Calculated properties

According to rev-vdW-DF2, MnTiO2Br2 (Pmm2) has a volume of 18.7 Å^3/atom.
According to HSEsol, ZnFeNiO4 (Imma) has a largest on-site spin moment of 1.851 μ_B.
At the PET-OMat-S (machine-learned potential) level, Rb2PdBr4 (P4/mmm) shows a single-crystal elastic constant C44 of 4.66 GPa, a polycrystalline Poisson's ratio ν (Hill average) of 0.251, an isotropic aggregate VP of 2.108 km s⁻¹, an isotropic aggregate VS of 1.216 km s⁻¹ and a ΘD (elastic) of 117.7 K.
According to PBEsol, ZnGeN2 (R3m) (ε_biax = +1.6% in the (0001) plane, all other strains zero) (remark: without LO-TO splitting) has a top zone-centre optical mode of 748 cm⁻¹. Experimentally, unstrained ZnGeN2 (Pna21) has a highest zone-centre phonon of 785.9 cm⁻¹ (single crystal, polarized micro-Raman).
According to PBEsol, LiCdAuSn (F-43m) (remark: without LO-TO splitting) has a top zone-centre optical mode of 255 cm⁻¹.
According to PBE, SrCaHf2O6 (Cmmm) has a formation energy per atom of -3.37 eV/atom.
According to PBE, SrCeO3 (P3m1) (ε_biax = -3% in the (0001) plane, all other strains zero) has a mean nearest-neighbor separation of 2.279 Å, a shortest Ce–X distance (X in the first shell) of 2.154 Å and a longest Ce bond length in the first coordination shell of 2.509 Å.
At the PBEsol level, KLaZr2O6 (Amm2) shows a lowest Γ-point phonon frequency excluding acoustic modes (imaginary reported as negative) of -27.75 cm⁻¹.
At the WC level, half-Heusler MgAuSn (F-43m) shows a N(E) within ~0.2 eV of EF of 0.340 states/eV per atom and a mean carrier speed at the Fermi energy of 10.06 10⁵ m/s.
At the GFN1-xTB (tight binding) level, Sn (Cmcm) shows a volume of 37.2 Å^3/atom. When Sn (I41/amd) is measured, the volume is 27.05 Å³/atom (diffraction).
At the AM05 level, Cu3N (Pm-3m) (ε_[001] = -1.2%, uniaxial) (remark: without LO-TO splitting) shows a top zone-centre optical mode of 720 cm⁻¹. In the lab, Cu3N (cubic anti-ReO3, Pm-3m) shows a highest zone-centre phonon of 629.1 cm⁻¹ (film, FTIR reflectivity and transmissivity).
According to MACE-MPA-0 (machine-learned potential), KMoTl2F6 (Fm-3m) has a volume of 20.0 Å^3/atom. When KMoTl2F6 (Fm-3m) is measured, the volume is 18.09 Å³/atom (diffraction).